DFT results

monoclinic WAlO4 (No. 12), temperature: 300; Boltzmann equation in r2SCAN; mean κ_lat at room temperature obtained by solving the phonon Boltzmann equation with r2SCAN force constants: 32.73 W/m·K; minimum over directions of the lattice thermal conductivity κl at room temperature from r2SCAN Boltzmann transport: 19.36 W/m·K; ratio of largest to smallest principal lattice thermal conductivity at room temperature from the phonon Boltzmann equation at the r²SCAN level: 2.32; average relative linewidth ⟨Γ/ω⟩ at room temperature from the r2SCAN phonon Boltzmann equation: 0.88 %; fractional contribution of intermode tunnelling to κph at room temperature from the phonon Boltzmann equation in r2SCAN: 1.47 %
MgCo2O4 (Fd-3m), temperature: 300, grain: 1000; Boltzmann equation in r2SCAN; mean κ_lat at room temperature obtained by solving the phonon Boltzmann equation with r2SCAN force constants: 64.24 W/m·K; minimum over directions of the lattice thermal conductivity κl at room temperature from r2SCAN Boltzmann transport: 64.24 W/m·K; ratio of largest to smallest principal lattice thermal conductivity at room temperature from the phonon Boltzmann equation at the r²SCAN level: 1.00; average relative linewidth ⟨Γ/ω⟩ at room temperature from the r2SCAN phonon Boltzmann equation: 0.39 %; fractional contribution of intermode tunnelling to κph at room temperature from the phonon Boltzmann equation in r2SCAN: 1.68 %; κl,avg at room temperature and grain size d = 1000 nm from r²SCAN Boltzmann transport calculations: 47.73 W/m·K
orthorhombic Tl2SiTe3 (No. 62), temperature: 300; Boltzmann equation in r2SCAN+rVV10; mean κ_lat at room temperature obtained by solving the phonon Boltzmann equation with r2SCAN force constants: 0.45 W/m·K; minimum over directions of the lattice thermal conductivity κl at room temperature from r2SCAN Boltzmann transport: 0.20 W/m·K; ratio of largest to smallest principal lattice thermal conductivity at room temperature from the phonon Boltzmann equation at the r²SCAN level: 4.35; average relative linewidth ⟨Γ/ω⟩ at room temperature from the r2SCAN phonon Boltzmann equation: 6.30 %; fractional contribution of intermode tunnelling to κph at room temperature from the phonon Boltzmann equation in r2SCAN: 21.00 %
monoclinic Mg2InO5B (No. 10), temperature: 300; Boltzmann equation in r2SCAN; mean κ_lat at room temperature obtained by solving the phonon Boltzmann equation with r2SCAN force constants: 9.68 W/m·K; minimum over directions of the lattice thermal conductivity κl at room temperature from r2SCAN Boltzmann transport: 4.80 W/m·K; ratio of largest to smallest principal lattice thermal conductivity at room temperature from the phonon Boltzmann equation at the r²SCAN level: 2.85; average relative linewidth ⟨Γ/ω⟩ at room temperature from the r2SCAN phonon Boltzmann equation: 1.90 %; fractional contribution of intermode tunnelling to κph at room temperature from the phonon Boltzmann equation in r2SCAN: 5.00 %
CoAlO3 (R-3), temperature: 300; Boltzmann equation in r2SCAN; mean κ_lat at room temperature obtained by solving the phonon Boltzmann equation with r2SCAN force constants: 42.71 W/m·K; minimum over directions of the r2SCAN lattice thermal conductivity (LTC) at room temperature: 41.6 W/m·K; ratio of largest to smallest principal lattice thermal conductivity at room temperature from the phonon Boltzmann equation at the r²SCAN level: 1.04; average relative linewidth ⟨Γ/ω⟩ at room temperature from the r2SCAN phonon Boltzmann equation: 0.47 %; fractional contribution of intermode tunnelling to κph at room temperature from the phonon Boltzmann equation in r2SCAN: 0.55 %
rhombohedral BeSiO3 (No. 167), temperature: 300, grain: 20; Boltzmann equation in r2SCAN; mean κ_lat at room temperature obtained by solving the phonon Boltzmann equation with r2SCAN force constants: 13.79 W/m·K; minimum over directions of the lattice thermal conductivity κl at room temperature from r2SCAN Boltzmann transport: 13.31 W/m·K; ratio of largest to smallest principal lattice thermal conductivity at room temperature from the phonon Boltzmann equation at the r²SCAN level: 1.11; average relative linewidth ⟨Γ/ω⟩ at room temperature from the r2SCAN phonon Boltzmann equation: 5.64 %; fractional contribution of intermode tunnelling to κph at room temperature from the phonon Boltzmann equation in r2SCAN: 7.76 %; r²SCAN κl,avg at room temperature and grain size d = 20 nm: 8.1 W/m·K
orthorhombic Sn3ZrO8 (No. 47), temperature: 300, grain: 1000; Boltzmann equation in r2SCAN; mean κ_lat at room temperature obtained by solving the phonon Boltzmann equation with r2SCAN force constants: 31.95 W/m·K; minimum over directions of the lattice thermal conductivity κl at room temperature from r2SCAN Boltzmann transport: 26.31 W/m·K; ratio of largest to smallest principal lattice thermal conductivity at room temperature from the phonon Boltzmann equation at the r²SCAN level: 1.61; average relative linewidth ⟨Γ/ω⟩ at room temperature from the r2SCAN phonon Boltzmann equation: 1.00 %; fractional contribution of intermode tunnelling to κph at room temperature from the phonon Boltzmann equation in r2SCAN: 1.00 %; κl,avg at room temperature and grain size d = 1000 nm from r²SCAN Boltzmann transport calculations: 27.01 W/m·K
orthorhombic TiCs4SiAs4 (No. 23), temperature: 300; Boltzmann equation in r2SCAN; mean κ_lat at room temperature obtained by solving the phonon Boltzmann equation with r2SCAN force constants: 0.64 W/m·K; minimum over directions of the lattice thermal conductivity κl at room temperature from r2SCAN Boltzmann transport: 0.25 W/m·K; ratio of largest to smallest principal lattice thermal conductivity at room temperature from the phonon Boltzmann equation at the r²SCAN level: 5.20; average relative linewidth ⟨Γ/ω⟩ at room temperature from the r2SCAN phonon Boltzmann equation: 4.65 %; fractional contribution of intermode tunnelling to κph at room temperature from the phonon Boltzmann equation in r2SCAN: 15.43 %
tetragonal GaAuZn2Te4 (No. 121), temperature: 300; Boltzmann equation in r2SCAN+rVV10; mean κ_lat at room temperature obtained by solving the phonon Boltzmann equation with r2SCAN force constants: 1.60 W/m·K; minimum over directions of the lattice thermal conductivity κl at room temperature from r2SCAN Boltzmann transport: 1.37 W/m·K; ratio of largest to smallest principal lattice thermal conductivity at room temperature from the phonon Boltzmann equation at the r²SCAN level: 1.25; average relative linewidth ⟨Γ/ω⟩ at room temperature from the r2SCAN phonon Boltzmann equation: 3.25 %; fractional contribution of intermode tunnelling to κph at room temperature from the phonon Boltzmann equation in r2SCAN: 5.66 %
cubic SnSi (No. 216), temperature: 300; Boltzmann equation in r2SCAN; mean κ_lat at room temperature obtained by solving the phonon Boltzmann equation with r2SCAN force constants: 83.07 W/m·K; minimum over directions of the lattice thermal conductivity κl at room temperature from r2SCAN Boltzmann transport: 83.07 W/m·K; ratio of largest to smallest principal lattice thermal conductivity at room temperature from the phonon Boltzmann equation at the r²SCAN level: 1.00; r2SCAN average phonon linewidth-to-frequency ratio at room temperature: 0.1 %; fractional contribution of intermode tunnelling to κph at room temperature from the phonon Boltzmann equation in r2SCAN: 0.32 %
tetragonal Hg2GeTe4 (No. 82), temperature: 300; Boltzmann equation in r2SCAN+rVV10; mean κ_lat at room temperature obtained by solving the phonon Boltzmann equation with r2SCAN force constants: 1.10 W/m·K; minimum over directions of the lattice thermal conductivity κl at room temperature from r2SCAN Boltzmann transport: 0.79 W/m·K; ratio of largest to smallest principal lattice thermal conductivity at room temperature from the phonon Boltzmann equation at the r²SCAN level: 1.58; average relative linewidth ⟨Γ/ω⟩ at room temperature from the r2SCAN phonon Boltzmann equation: 2.73 %; fractional contribution of intermode tunnelling to κph at room temperature from the phonon Boltzmann equation in r2SCAN: 5.07 % [observed: thermal conductivity = 1 W/(m K) (polycrystal, 323 K, less the electrons' part)]
trigonal V3Li2Se4 (No. 164), temperature: 300; Boltzmann equation in r2SCAN (remark: without scattering by spins); mean κ_lat at room temperature obtained by solving the phonon Boltzmann equation with r2SCAN force constants: 7.39 W/m·K; minimum over directions of the r2SCAN lattice thermal conductivity (LTC) at room temperature: 6.12 W/m·K; ratio of the largest to the smallest principal lattice thermal conductivity at room temperature calculated with r2SCAN: 1.3